Calculations on Cs₄Cr₂S₅ (#8) with HSE yield a largest local magnetic moment (spin contribution) of 2.650 Bohr magnetons.
Calculations on cubic KCdF₃ (pressure: 1.5 GPa) with r²SCAN yield a crystallographic density Dx of 4.157 g/cc, a nearest-neighbor distance averaged over all atoms of 2.365 Å and a mean distance between the cadmium site and the 6 closest atoms of 2.184 Å.
With rev-vdW-DF2, we obtain for Zn₂Sb₂Te₅ (#164) (remark: doubtful: it includes the strain energy of another functional's geometry) a formation energy from the elements of -0.2 eV per atom.
Calculations on RbC₈ (#191) (ε_biax = +3% in the (0001) plane, all other strains zero) with CHGNet 0.3.0 (machine-learned potential) (remark: doubtful: it relaxed to a cell whose proportions differ from the given one's by over 8%) yield an E_strained − E_unstrained of 40.65 meV atom⁻¹ and a mean in-plane normal stress in the tension-positive convention of 15.73 GPa.
Calculations on CuPt-ordered GaAs₀.₅Sb₀.₅ (#160) with GGA-PBEsol yield a V/N of 26 A^3/atom.
With GGA-PBE, we obtain for MnFe₂Ni₂ (#107) (under uniaxial strain of +2% in the [001] direction, other dimensions fixed) (remark: doubtful) a magnetization M of 0.7 μB per atom.
With GGA-PBE, we obtain for HfSnC₂ (#8) ([010]–[001] shear strain: +1.5%) a computed minimum vertical band gap of 1.934 eV.
Calculations on ScGe₂SbTe₅ (#156) with GGA-PBE (remark: doubtful: it includes the strain energy of another functional's geometry) yield a formation energy from the elements of -0.4 eV per atom.
Calculations on La3ScO6 (Cm) with GGA-PBE yield a V/N of 17 A^3/atom.
With GGA-PBEsol, we obtain for akimotoite (MgSiO₃) (remark: without LO-TO splitting) a highest phonon wavenumber at q = 0 (without LO–TO splitting) of 776 cm⁻¹. Experimentally, MgSiO3 (R-3) has a highest zone-centre phonon of 802 cm⁻¹ (powder, 293 K, Raman spectroscopy).
With MACE-MPA-0 (machine-learned potential), we obtain for CuInSe2 (R3m) (-2.25% biaxial strain in the (10-10) plane) an E_strained − E_unstrained of 6.282 meV atom⁻¹ and a mean in-plane normal stress in the tension-positive convention of -1.808 GPa.
Calculations on LuIn₂Al (#123) with revTPSS (remark: doubtful: the k-mesh, or the interpolation on it, may be too coarse) yield a N(E) within ~0.2 eV of EF of 0.461 states/eV per atom and a mean Fermi speed of 6.422 10⁵ m/s.
Calculations on PtNiSi₂ (#31) (Pm atomic arrangement with 100% mixed pairs) with r²SCAN yield a N(E) within ~0.4 eV of EF of 0.279 states/eV per atom.
Calculations on Hf₂Ta₃Nb₂C₇ (#107) with MACE-MPA-0 (machine-learned potential) yield a min. optical phonon freq. at Γ (imag. as negative) of 70.03 cm⁻¹.
With MACE-MPA-0 (machine-learned potential), we obtain for Ru (#225) a shear modulus (VRH average) of 214.8 GPa, a modulus of elasticity (Hill average) of 527.0 GPa, an elastic stiffness constant C11 of 524.3 GPa, an elastic stiffness constant C12 of 220.5 GPa, an elastic stiffness constant C44 of 270.9 GPa and a Poisson's ratio (Voigt–Reuss–Hill average) of 0.227. Experiment gives Ru (P63/mmc) a shear modulus of 191.1 GPa (single crystal, Hill average of measured single-crystal constants) and a Young's modulus of 430 GPa. Experiment gives Ru (hcp, P63/mmc) a Poisson's ratio of 0.251.
Calculations on SrCdPb2S6 (I-42m) with GGA-PBEsol yield a formation energy from the elements of -0.4 eV per atom.
With GGA-PBEsol, we obtain for Cd6SeTe5 (P2/m) a computed energy band gap of 0.0 eV.
Calculations on LaLuO3 (P21/m) with GGA-PBEsol yield an effective mass of electrons of 1.35 m₀.
Calculations on W₇Nb (#115) with PET-OMat-S (machine-learned potential) yield a V/N of 17 A^3/atom.
Calculations on Pt₂CoPdSi₈ (#166) with GGA-PBE yield a V/N of 15 A^3/atom.
Calculations on TiS₂ (#164) (biaxial ε∥ = +3%, (0001) plane) with LDA yield a min. optical phonon freq. at Γ (imag. as negative) of 148.3 cm⁻¹.
With SevenNet-l3i5 (machine-learned potential), we obtain for an atomically thin sheet of InS (remark: without LO-TO splitting) a highest phonon wavenumber at q = 0 (without LO–TO splitting) of 260 cm⁻¹.
Calculations on LaFeO₃ (#221) with LDA yield a magnetization M of 0.5 μB per atom. Experiment gives LaFeO3 (orthorhombic perovskite, Pnma) a saturation moment per atom of 0.0088 μB (single crystal, in a saturating field, weak ferromagnetic moment of canted antiferromagnet).
With HSE06@PBE, we obtain for ordered Ba₀.₅Sr₀.₅HfO₃ (#123) ([110]–[001] shear strain: +2.4%) a computed minimum vertical band gap of 5.561 eV.
With PET-OMAD-S (machine-learned potential), we obtain for ordered Cd₀.₅Hg₀.₅S₀.₅Se₀.₅ (#156) an elastic stiffness constant C44 of 12.00 GPa, a Poisson's ratio (Voigt–Reuss–Hill average) of 0.379, a longitudinal sound velocity vl (polycrystalline) of 3.344 km/s, a speed of sound (shear waves, polycrystal) of 1.477 km/s and a θD from elastic constants of 166.1 K.
Calculations on ordered AlP₀.₅As₀.₂₅Sb₀.₂₅ (#160) with GGA-PBEsol yield a min. optical phonon freq. at Γ (imag. as negative) of 48.44 cm⁻¹.
Calculations on ordered ScIn₀.₅Ga₀.₅O₃ (#1) (P1 atomic arrangement with 50% mixed pairs) with SevenNet-0 (machine-learned potential) yield a V/N of 12 A^3/atom.
With PET-OMat-S (machine-learned potential), we obtain for rutile MoO2 (P42/mnm) (started as P21/c) an energy difference ΔE vs. the rutile-type polymorph of -0.420 meV atom⁻¹.
Calculations on SnOS (#198) (ε_[110] = +3%, uniaxial) with PET-OMat-S (machine-learned potential) yield a V/N of 16 A^3/atom.
With GGA-PBE, we obtain for Mg2Zn2SeTe3 (Pmm2) (+1.8% shear strain between [001] and [010]) a min. optical phonon freq. at Γ (imag. as negative) of 47.77 cm⁻¹.
With GGA-PBEsol, we obtain for 10H-SiC (#156) (ε_[0001] = -1%, uniaxial) an effective mass of electrons of 0.48 m₀. Experimentally, unstrained SiC (α, P63mc) has an electron mass of 0.6 m_e (averaged effective mass).
With PBE+D3(BJ), we obtain for CuHgS₂ (#187) a V/N of 21 A^3/atom.